Simulation summary

- Sc4YN5 (Immm): DFT (PBEsol) bulk modulus B 201 GPa
- VSi (Pnma): DFT (PBE) volume 13 Å³/atom
- zinc-blende titanium monoantimonide: DFT (r2SCAN) density of states N(E) averaged over approximately EF ± 0.2 eV 1.239 states/eV per atom, Fermi velocity averaged over the Fermi surface 2.362 10⁵ m/s, total-energy difference E − E_P63/mmc 705.1 meV/atom
- hexagonal boron nitride, -1% strain applied along the [11-20] axis: DFT (LDA) average electron effective mass 0.52 m_e
- KAg2PS4 (I-42m): DFT (PBEsol) computed band-gap energy 1.2 eV; vs lab value: optical gap = 2.92 eV (at an unstated temperature, from a Tauc plot)
- Ga3Al2N3As2 (R3m): DFT (LDA) ρ 5.139 g/cm3, nearest-neighbor distance averaged over all atoms 2.048 Å, a-axis lattice constant 3.403 Å, c-axis length 43.98 Å, mean distance between the nitrogen site and the 4 closest atoms 2.008 Å
- Ca2TiRuO6 (P4/mmm), on the lattice of Sr2TiRuO6: rVV10 (remark: doubtful) max. atomic spin moment ms 0.403 μ_B
- BaMgGa4 (Pmmm): MACE-MPA-0 (machine-learned potential) volume 25 Å³/atom
- InGa2AlP4 (Pm), ε_biax = +0.5% in the (010) plane: HSE06@PBE computed band-gap energy 1.8 eV
- Mg3Cd5Te8 (Amm2), Amm2 atomic arrangement with 54% mixed pairs: DFT (PBE) ΔHf -0.6 eV per atom
- MnFe3Pt2Co2 (Pmmm): DFT (PBEsol) ρ 12.28 g/cm3, nearest-neighbor distance averaged over all atoms 2.530 Å, a-axis lattice constant 3.615 Å, unit cell dimension b 3.697 Å, c-axis length 7.394 Å, mean distance between the cobalt site and the 12 closest atoms 2.552 Å
- B6P (boron subphosphide) (R-3m), ε_biax = -2% in the (10-10) plane: HSE06@PBE (remark: doubtful: the step to a band edge, which was taken from another method's bands, may not hold here) computed band-gap energy 3.4 eV; vs lab value: unstrained B6P (rhombohedral, R-3m): band gap = 3.4 eV (298 K, indirect)
- TaVSe5 (Pm), 9 GPa: DFT (LDA) density of states N(E) averaged over approximately EF ± 0.2 eV 0.652 states/eV per atom
- Pt3In2 (P63/mmc), -0.75% strain applied along the [0001] axis: rev-vdW-DF2 (remark: doubtful) density of states N(E) averaged over approximately EF ± 0.4 eV 0.203 states/eV per atom
- HfTiO4 (hafnium titanate) (P4/mmm): hybrid DFT (HSE06) computed band-gap energy 2.8 eV; vs lab value: HfTiO4 (orthorhombic, Pbcn): optical gap = 3.42 eV (film, annealed, indirect allowed transition, XPS Hf:Ti 0.38:0.62, optical absorption)
- alpha-germanium(II) sulfide, ε_biax = +2.4% in the (100) plane: rev-vdW-DF2 maximum distance from Ge to its first-shell neighbors 2.488 Å, (100) out-of-plane strain -1.110 %
- monoclinic GaAlO3 (C2/m), +1.5% biaxial strain in (001), no Poisson relaxation: DFT (PBEsol) strain energy per atom 5.423 meV/atom
- CaCuSnO4 (I4mm): SevenNet-l3i5 (machine-learned potential) volume 12 Å³/atom
- VSnS4 (P3m1): DFT (PBEsol) net magnetization 0.2 μB/atom
- SnPbGe2Si16 (Pm), +1.5% biaxial strain in the (001) plane: PET-OMat-S (machine-learned potential) strain energy per atom 5.143 meV/atom, average in-plane stress (tensile positive) 2.415 GPa
- Nb2S3Se (P3m1), ε_biax = -1% in the (0001) plane: DFT (r2SCAN) density of states N(E) averaged over approximately EF ± 0.2 eV 0.836 states/eV per atom
- Cu2SSe (P4mm): rev-vdW-DF2 nearest-neighbor distance averaged over all atoms 2.340 Å, a-axis lattice constant 3.720 Å, mean distance between the copper site and the 8 closest atoms 2.502 Å
- Na2Si2O5 (disodium disilicate) (Ccc2), ε_biax = +1% in the (001) plane: GLLB-SC average electron effective mass 0.57 m_e
- RuFe3Si4 (R3), ε_biax = -1% in the (0001) plane: DFT (PBE) (remark: doubtful: the gap is so narrow that the bands may be crossed or inverted) computed lowest direct bandgap 0.148 eV
- CdHg3Te4 (P-4m2): Stillinger-Weber (force field) (remark: without LO-TO splitting) ω_max(Γ) 193 1/cm
- Nb3TaO8 (C222), -2% biaxial strain in the (100) plane: DFT (r2SCAN) (remark: doubtful) density of states N(E) averaged over approximately EF ± 0.4 eV 0.176 states/eV per atom
- AlSb (aluminium antimonide), ε_biax = -4.5% in the (001) plane: DFT (LDA) (remark: without LO-TO splitting) ω_max(Γ) 339 1/cm; vs lab value: unstrained AlSb (F-43m): highest zone-centre phonon = 319 cm⁻¹ (infrared reststrahlen reflectivity)
- TaW3Mo2 (Amm2), +2.25% shear deformation between [100] and [001]: DFT (r2SCAN) nearest-neighbor distance averaged over all atoms 2.711 Å, shortest W nearest-neighbour distance 2.697 Å, maximum distance from W to its first-shell neighbors 3.211 Å
- W4S7Se (Pm), -0.5% strain applied along the [010] axis: PBE+D3(BJ) maximum distance from Se to its first-shell neighbors 2.531 Å, mean strain normal to the load axis 0.082 %
- CdBe2N2 (P-3m1): DFT (PBEsol) ρ 5.938 g/cm3, nearest-neighbor distance averaged over all atoms 1.918 Å, a-axis lattice constant 3.014 Å, c-axis length 5.634 Å, mean distance between the cadmium site and the 6 closest atoms 2.449 Å
- CrCoNi2B4 (Pm), +1.5% biaxial strain in (001), no Poisson relaxation: DFT (PBE) nearest-neighbor distance averaged over all atoms 1.978 Å, shortest Cr nearest-neighbour distance 2.148 Å, maximum distance from Cr to its first-shell neighbors 2.219 Å
- TlNaTiF6 (F-43m): DFT (PBE) bulk modulus B 31 GPa